Calculated properties

At the r2SCAN+D4 level, La2Se3S [Imm2] (remark: doubtful: it includes the strain energy of another functional's geometry) shows a formation energy of -2.01 eV/atom. At the PBEsol+D3 level, Bi2Ba5O2 [C2/m] (remark: doubtful: it includes the strain energy of another functional's geometry) shows a formation energy of -1.82 eV/atom. According to HSE06, Cu2BeI4 [I-42m] has a formation energy of -0.58 eV/atom. In experiments on Ga2Pu (P6/mmm), the formation enthalpy is -189.9 kJ/mol (solution calorimetry). At the LDA level, Ga2Pu [Fd-3m] (remark: doubtful: it includes the strain energy of another functional's geometry) shows a formation energy of -0.46 eV/atom. At the r2SCAN+rVV10 level, Os2W3MoTe8 [P1] (remark: doubtful: it includes the strain energy of another functional's geometry) shows a formation energy of -0.17 eV/atom. At the optB88-vdW level, W9NbTa2 [Immm] (remark: doubtful: it includes the strain energy of another functional's geometry) shows a formation energy of -0.07 eV/atom. As measured, BaO6Cl2 (phase not stated) has a formation enthalpy of -181.7 kcal/mol (298 K). According to PBEsol, BaO6Cl2 [Fdd2] has a formation energy of -0.91 eV/atom. According to r²SCAN, AuSb [Pnma] (remark: doubtful) has a formation energy of -0.02 eV/atom.